Formula, Symmetry, Functional, Atomic volume [Å^3/atom], measured
tetragonal tin monoxide, -, r²SCAN+rVV10, 17.2, volume 17.48 Å³/atom (diffraction)
SnCdSeBr2, Cmcm, r2SCAN meta-GGA, 29.6, -